BFe<sub>2</sub> (I4/mcm) by SevenNet-0 (machine-learned potential) => formation energy -0.40 eV per atom; vs measured: formation enthalpy = -66.89 kJ/mol (powder, 298 K)
A15 Nb<sub>3</sub>Si (Pm-3n) by PBEsol => formation energy -0.42 eV per atom
ordered In<sub>0.4</sub>Al<sub>0.6</sub>As (Imm2) by vdW-DF2 => formation energy -0.51 eV per atom
Zn8Se2Te3S3 (Pm) by optB86b-vdW (remark: doubtful: it includes the strain energy of another functional's geometry) => formation energy -0.62 eV per atom
wurtzite AlN by PET-MAD-S 1.6 (machine-learned potential) => formation energy -1.65 eV per atom; vs measured: formation enthalpy = -318 kJ/mol (298.15 K)
Al<sub>4</sub>As<sub>6</sub>GaIn (C222) by rev-vdW-DF2 => formation energy -0.43 eV per atom
Cd<sub>2</sub>Mn<sub>3</sub>Te<sub>6</sub>Zn (P312) by PBE (remark: not the ground state) => formation energy -0.12 eV per atom
B<sub>4</sub>CoFe<sub>2</sub>Ni (Pm) by LDA => formation energy -0.49 eV per atom
ordered W<sub>0.5</sub>Mo<sub>0.5</sub>Se<sub>2</sub> (Pmma) by PET-OMAD-S+D3(BJ) (machine-learned potential) => formation energy -0.64 eV per atom
CeO<sub>8</sub>Zr<sub>3</sub> (Pm-3m) by RPBE (remark: doubtful: it includes the strain energy of another functional's geometry) => formation energy -3.14 eV per atom
AlInNSb (R3m) by PBEsol (remark: doubtful: it includes the strain energy of another functional's geometry) => formation energy 0.00 eV per atom
ordered Sn<sub>0.375</sub>Si<sub>0.625</sub> (Pm) by PBE => formation energy 0.13 eV per atom
ClY (R-3m), 2D sheet, 1 layer by r²SCAN+D3(BJ) => formation energy -1.70 eV per atom
AgAuCu<sub>2</sub>In<sub>8</sub> (P422) by SevenNet-0 (machine-learned potential) => formation energy -0.04 eV per atom
HO<sub>3</sub>Zr<sub>2</sub> (Pn-3m) by WC (remark: doubtful: it includes the strain energy of another functional's geometry) => formation energy -2.59 eV per atom
N<sub>6</sub>Sc<sub>5</sub>Y (P2/m) by PET-MAD-S 1.6 (machine-learned potential) => formation energy -2.15 eV per atom
K2AgVS4 (Fddd) by r2SCAN => formation energy -1.13 eV per atom
N<sub>2</sub>TaW (P3m1) by MACE-MPA-0 (machine-learned potential) => formation energy -0.47 eV per atom
HfS<sub>4</sub>Se<sub>2</sub>Zr<sub>2</sub> (Cm) by PBE+D3(BJ) => formation energy -1.57 eV per atom
AlAs<sub>3</sub>B<sub>3</sub>Ga<sub>2</sub>N<sub>3</sub> (P-62m) by PBE+D3(BJ) => formation energy 0.06 eV per atom
HfNb<sub>2</sub>O<sub>12</sub>Sr<sub>4</sub>Ti (I4/mmm) by PBEsol => formation energy -3.15 eV per atom
ordered In<sub>0.5</sub>Ga<sub>0.5</sub>S (R3m) by PBEsol+D3 => formation energy -0.65 eV per atom
SrHfSi3O9 (P-6c2) by PBEsol => formation energy -3.14 eV per atom
anti-NiAs-type NNb by vdW-DF-cx (remark: doubtful: it includes the strain energy of another functional's geometry) => formation energy -1.56 eV per atom; vs measured: NNb (phase not stated): formation enthalpy = -1.2304 eV/atom (298 K)